Q: What does DFT (r2SCAN) give for the (110) surface of Mn2AlSi (space group P4/mmm, #123) (4.1 Å thick)?
A: The surface energy is 1.08 J/m².

Task: estimate the SCAN result for L10 CoPt (space group P4/mmm).
Answer: density of states within about 0.4 eV of the Fermi level 0.813 states/eV per atom, spin polarisation near the Fermi level -61.76 % and largest spin moment on one atom 2.195 μB
In experiments on it, the ordered moment is 1.7 μB (for Co, on a powder).

Task: estimate the hybrid DFT (HSE06) result for HgGeF6 (space group R-3).
Answer: theoretical widest gap near the Fermi level 4.879 eV and theoretical gap between filled and empty levels 4.879 eV

Task: estimate the DFT (PBEsol) result for Nb2W8Mo (space group C2/m).
Answer: volume 15.9 Å³ per atom

Q: What does HISS give for neutral antisite gold on the zirconium sublattice in MgZrAu6 (space group C2/m, #12) (supercell size: 32 atoms)?
A: The density of states within about 0.4 eV of the Fermi level is 0.288 states/eV per atom.

Task: estimate the BEEF-vdW result for the (11-20) surface of HfTiNbN3 (space group P3m1, #156) (9.3 Å thick).
Answer: work function 3.50 eV

Q: What does DFT (r2SCAN) give for the (10-10) surface of TlCoCl3 (space group P63/mmc, #194) (5.9 Å thick)?
A: The net moment is 0.60 μB per atom.

Task: estimate the HSEsol result for the (101) surface of Hf4InSn (space group P4/mcc, #124) (6.5 Å thick).
Answer: work function 3.85 eV

Task: estimate the DFT (r2SCAN) result for Cu4Zn2Sn2SeS7 (space group Cc, #9) (large pair separation).
Answer: interaction energy of the pair (negative for attraction) -0.018 eV

Q: What does DFT (LDA) give for Cs2InCrCl6 (space group Fm-3m, #225) (remark: not the ground state; doubtful: it includes the strain energy of another functional's geometry)?
A: The energy of formation is -1.65 eV per atom.

Task: estimate the r2SCAN+D3(BJ) result for Al3GaTeSeS2 (space group Cm, #8).
Answer: volume 24.6 Å³ per atom

Task: estimate the DFT (r2SCAN) result for the (010) surface of YIrGe (space group Pnma) (6.4 Å film).
Answer: work function 3.87 eV